We ran a photodiode's simulation (drift-diffusion, with HSE06's gap and AMSET on r²SCAN's bands) on La4Sr3O9 [Cc, monoclinic] and found that its quantum efficiency at 193 nm is 100 %.

When Sc4Sb3S [Cmmm] is calculated with DFT (r2SCAN), the energy of formation is -1.31 eV per atom.

We ran DFT (r2SCAN) on WC-type vanadium mononitride and found that its density is 6.35 g/cm³, its energy above competing phases is -187 meV/atom, its cohesive energy is 6.07 eV/atom and its states at Fermi level is 0.10 per eV per atom. When VN (NaCl type, Fm-3m) is measured, the cohesive energy is 6.395 eV per atom. When VN (face-centred cubic, Fm-3m) is measured, the density is 6.1 g/cm³.

We ran phonons at Γ and the response to a field (r²SCAN) on InZn2PN4 [Pmn21, orthorhombic] and found that its static permittivity, as AMSET was given it is 10.8 and its polar phonon's effective energy is 75 meV.

We ran derived from Berry phases for the Born charges (r²SCAN+U) on V7Li4O12 [P21, monoclinic] and found that its largest principal Born charge of V is 6.90 e.

When ZnBeSi2P4 [I-4, tetragonal] is calculated with r²SCANh, of the electrons alone, at long wavelengths, the birefringence is 0.024 and the refractive index is 2.944.

When the (001) surface of LaMg4Ag2 [P42/mnm] is calculated with DFT (r2SCAN), the work function is 3.69 eV.

When TaW [Pm-3m] is calculated with the Boltzmann equation for a metal (on r²SCAN's electron-phonon coupling, with PBEsol's spin-orbit correction), the mean free path of electrons at 300 K in r2SCAN, with any correction for spin-orbit coupling is 10.2 nm, the phonon-limited resistivity at 300 K in r2SCAN, with any correction for spin-orbit coupling is 7.19 μΩ cm, the resistivity at 300 K of a square wire 8 nm wide in r2SCAN, with any correction for spin-orbit coupling is 16.3 μΩ cm, the Drude lifetime of the electrons at 300 K is 11.0 fs, the ratio of the highest to the lowest resistivity by direction in r2SCAN, with any correction for spin-orbit coupling is 1.00 and the phonon-limited resistivity at 300 K along the best direction in r2SCAN, with any correction for spin-orbit coupling is 7.19 μΩ cm.

We ran r²SCAN+rVV10 on the (1 2 1) Al5As3Se3 surface [Pmm2, orthorhombic] and found that its surface energy is 0.92 J/m².

We ran DFT (r2SCAN) on Li2MgIn [Fm-3m] and found that its theoretical band gap is 0.00 eV.

We ran DFT (r2SCAN) on In3Se4 [Fd-3m, cubic] and found that its density is 5.65 g/cm³, its energy above competing phases is 68 meV/atom, its cohesive energy is 3.09 eV/atom and its states at Fermi level is 0.31 per eV per atom.

We ran HSE06+D3 on c-silicon and found that its net moment is 0.00 μB per atom.

We ran optB86b-vdW on orthorhombic silicon diarsenide and found that its energy of formation is -0.07 eV per atom. When it is measured, the formation enthalpy is -11.1 kJ/mol (298 K, direct synthesis drop calorimetry).

We ran DFT (r2SCAN) on the (2 1 1) Ag4SeO4Te surface [P213, cubic] and found that its surface energy is 0.43 J/m².

We ran DFT (r2SCAN) on the (113) surface of IrPdB [Fdd2] and found that its surface energy is 2.14 J/m².

When Al4Sc4O11 [P1, triclinic] is calculated with DFT (r2SCAN), the lattice thermal conductivity along a at 300 K by the Boltzmann equation in r2SCAN is 9.73 W/(m K), the lattice thermal conductivity along b at 300 K by the Boltzmann equation in r2SCAN is 9.31 W/(m K), the lattice thermal conductivity along c at 300 K by the Boltzmann equation in r2SCAN is 8.81 W/(m K), the free path beyond which half of the heat is carried at 300 K by the Boltzmann equation in r2SCAN is 49.4 nm, the mean lattice thermal conductivity with one isotope of each element at 300 K by the Boltzmann equation in r2SCAN is 9.28 W/(m K) and the share of the heat-carrying phonons' scattering that is by four-phonon collisions at 300 K by the Boltzmann equation in r2SCAN is 5.9 %.

When ScNb4C4 [C2/m] is calculated with r²SCAN, with independent particles, the film's extinction coefficient k at 365 nm is 2.56 and the film's refractive index n at 365 nm is 2.95.

We ran DFT (r2SCAN) on LuLiTeS [P3m1, trigonal] and found that its net moment is 0.00 μB per atom.

We ran hybrid DFT (HSE06) on PrRbTe4 [P4/nbm, tetragonal] and found that its lattice thermal conductivity along a at 300 K by the Boltzmann equation in HSE06 is 1.28 W/(m K), its lattice thermal conductivity along b at 300 K by the Boltzmann equation in HSE06 is 1.28 W/(m K), its lattice thermal conductivity along c at 300 K by the Boltzmann equation in HSE06 is 0.41 W/(m K), its free path beyond which half of the heat is carried at 300 K by the Boltzmann equation in HSE06 is 17.7 nm, its mean lattice thermal conductivity with one isotope of each element at 300 K by the Boltzmann equation in HSE06 is 0.99 W/(m K) and its share of the heat-carrying phonons' scattering that is by four-phonon collisions at 300 K by the Boltzmann equation in HSE06 is 8.8 %.

We ran r²SCAN, from the Fermi surface on AlB2-type hafnium diboride and found that its mean plasma frequency is 4.86 eV.

We ran PBE0 on Sr2HfO4 [P42/ncm] and found that its theoretical band gap is 6.16 eV.

When SnPd2K2 [P-3m1, trigonal] is calculated with r²SCAN+rVV10, the volume is 36.1 Å³ per atom.

We ran HSE06+D3 on K4ZnP2 [R-3m] and found that its energy of formation is -0.46 eV per atom.

When the (0 0 1) WV2O8 surface [Cm, monoclinic] is calculated with DFT (r2SCAN) (remark: may be polar), the surface energy is 0.28 J/m².

We ran HSE06+D3 on NaSbTe2 [R-3m, rhombohedral] and found that its theoretical band gap is 1.20 eV. As measured, NaSbTe2 (alloy, Fm-3m) has a band gap of 0.47 eV.

We ran r²SCAN+U on Cr2CoCaBa2F14 [C2/c, monoclinic] and found that its free path beyond which half of the heat is carried at 300 K by the Boltzmann equation in r2SCAN+U is 11.3 nm and its share of the heat-carrying phonons' scattering that is by four-phonon collisions at 300 K by the Boltzmann equation in r2SCAN+U is 14.2 %.

When Nb3O [R-3c, rhombohedral] is calculated with r²SCANh, the volume is 14.8 Å³ per atom.

When L21 InCu2Sm is calculated with DFT (r2SCAN), the shear modulus is 39 GPa and the Young's modulus is 103 GPa.

We ran DFT (r2SCAN) on the (10-2) surface of LaSe2 [P21/c] and found that its surface energy is 0.60 J/m².

When the (1 1 0) SnCa3Se4 surface [P4/mmm, tetragonal] is calculated with r²SCAN+rVV10, the surface energy is 0.47 J/m².

We ran r²SCAN+rVV10 with the gap of HSE06, with independent particles on Sb2AsS2 [C2/m, monoclinic] and found that its film's extinction coefficient k at 193 nm is 2.43 and its film's refractive index n at 193 nm is 1.27.

When mercury peroxide [Pbca, orthorhombic] (temperature: 300) is calculated with Boltzmann equation in the hybrid HSE06+D3, the mean lattice thermal conductivity at 300 K by the Boltzmann equation in HSE06 is 8.37 W/(m K), the lattice thermal conductivity in its worst direction at 300 K by the Boltzmann equation in HSE06 is 2.10 W/(m K), the ratio of the best direction's lattice thermal conductivity to the worst's at 300 K by the Boltzmann equation in HSE06 is 9.83, the mean width of the phonons, as a share of their frequency, at 300 K by the Boltzmann equation in HSE06 is 4.68 % and the share of the lattice thermal conductivity that is tunnelling between modes at 300 K by the Boltzmann equation in HSE06 is 2.83 %.